First-principles data

| Crystal | Symmetry | System | Method | Result | measured |
|---|---|---|---|---|---|
| tetragonal TiO2 | P4_2/nmc | - | PBEsol | volume 9.7 Å³ per atom | TiO2 (P42/mnm): volume 10.38 Å³/atom (diffraction) |
| InGaO3 | Cm | - | PBE+D3(BJ) | computed smallest direct gap 1.326 eV | InGaO3 (β-Ga2O3 type, C2/m): band gap 3.3 eV (approximate) |
| rhombohedral Ta5Mo3 | R32 | - | PET-OMat-S (machine-learned potential) | shear modulus (Hill average) 77.46 GPa; Young's modulus (Hill average) 207.0 GPa; elastic constant C11 311.0 GPa; elastic constant C12 152.9 GPa; elastic constant C13 172.7 GPa; elastic constant C33 278.1 GPa | - |
| tetragonal MnBi2O6 | P4_2/mnm | - | r2SCAN | magnetic moment 0.29 μB per atom | - |
| BiSb3Te6 | - | nanosheet | LDA | ionization energy 5.23 eV | - |
| orthorhombic HfSn3Se8 | Cmmm | - | PBEsol | density of states within about 0.4 eV of the Fermi level 0.362 states/eV per atom | - |
| zincblende HfC | F-43m | at a pressure of 12 GPa | PET-MAD-S 1.6+D3(BJ) (machine-learned potential) | volume 14.7 Å³ per atom | - |
| trigonal ordered GaSe0.75S0.25 | P3m1 | - | PBE+D3(BJ) | electron effective mass 0.14 electron masses | - |
| monoclinic Ta6CN2 | C2/m | (001)-plane biaxial strain: +2.4%, cell clamped out of plane | PBEsol | density of states within about 0.2 eV of the Fermi level 0.402 states/eV per atom; energy relative to the unstrained cell 27.19 meV/atom; mean in-plane stress, positive in tension 13.56 GPa | - |
| rhombohedral HfCrCSi | R3m | - | PBEsol | density 8.749 g/cm³; mean distance to the nearest neighbour 2.183 Å; lattice constant a 3.081 Å; lattice constant c 18.74 Å; mean distance from the Hf site to its 3 nearest neighbours 2.216 Å | - |
| rhombohedral ScAl5N6 | R3 | - | HSE06 | computed smallest direct gap 5.255 eV | - |
| α-MoO3 | - | - | LDA | electron effective mass 0.70 electron masses | - |